* ordered Sr0.5Ca1.5Zn (#123): PET-OMAD-S (machine-learned potential) volume 30.5 Å³ per atom
* TiAl3-type Pd3In (#139), at 2.5 GPa: vdW-DF2 volume 17.8 Å³ per atom
* ordered Ga0.5Al0.5N (#31), -4.5% biaxial strain in the (001) plane: PET-OMat-S (machine-learned potential) volume 10.4 Å³ per atom
* Ag1 Al1 Ni2 O4 (#121), +1.2% biaxial strain in the (110) plane: r²SCAN+rVV10 volume 11.5 Å³ per atom
* Al3 Ru2 Ti1 (#6): DFT-r2SCAN volume 14.7 Å³ per atom
* TaAl2W3 (P4/mmm): DFT-r2SCAN volume 15.7 Å³ per atom
* Sn3Pb3S2Se4 (C2), +1% biaxial strain in the (010) plane: r²SCAN+SOC volume 28.0 Å³ per atom
* In2 La1 Mg1 Zn1 (#119): PBEsol+D3(BJ) volume 22.9 Å³ per atom
* Ir1 Ti2 (#139): DFT-HSE06 volume 15.1 Å³ per atom
* Ag1 Cu3 In1 (#8): DFT (LDA) volume 14.0 Å³ per atom
* Ba2Cu3Se5 (Cmmm): optPBE-vdW volume 28.0 Å³ per atom
* InAsS4 (I-4): DFT-PBEsol volume 25.1 Å³ per atom
* Cu3 Hf3 Mo2 Ti3 W1 (#44): DFT-HSE06 volume 16.3 Å³ per atom
* Fe3Ni5 (P2/m): EAM (force field) volume 11.2 Å³ per atom
* orthorhombic PtSi (Pnma), -2% uniaxial strain along [001]: DFT-PBEsol volume 14.8 Å³ per atom; vs experimental value: unstrained PtSi (Pnma): volume 14.95 Å³/atom (diffraction)
* As1 Ba1 H1 Hg1 (#129): DFT-r2SCAN volume 23.1 Å³ per atom